Ga₂SrB₂O₇ (Cmcm, No. 63) / HSE06 / a: 11.75 Å / unit cell dimension b: 8.360 Å / unit-cell parameter c: 5.745 Å [experimental value: a = 11.726, b = 8.374, c = 5.706 Å (diffraction, on the paper's own axes)]
CaSr₆Ba₂ (C2/m, No. 12), (001) slab, 11.9 Å thick film / HSEsol / calculated energy gap: 0.00 eV
TlRbCsSb (Imm2, No. 44), (100) slab, 4.6 Å thick film / HSE06 (remark: doubtful: it includes the strain energy of another functional's geometry) / surface energy per unit area: 0.19 J/m2
CdCaBaSb₂ (Cmc2₁, No. 36), (100) slab, 9.4 Å thick film / LDA / CBM depth below vacuum: 3.29 eV
CdPb₅S₆ (C2/m, No. 12), substitutional indium impurity at the lead site (In(Pb)) (site 3 of 3), substituted fraction x = 1/15 / HSE06 / calculated widest DOS gap near the Fermi level E_F: 0.746 eV / calculated gap between the highest occupied and lowest unoccupied levels: 0.000 eV
Sn₂Au₃Sb, slab model of the (110) surface, film thickness ~13 Å, plane indexed on the ordered lattice / PBEsol / workfunction: 4.45 eV
SnIn₂S (I4̄2d, No. 122), (110) slab, 4.4 Å thick film / HSE06 / calculated energy gap: 1.59 eV
Ag₂KSbSe₄ (I4̄2m, No. 121), (100) slab, 14.0 Å thick film / r2SCAN / ionization potential (IP): 4.96 eV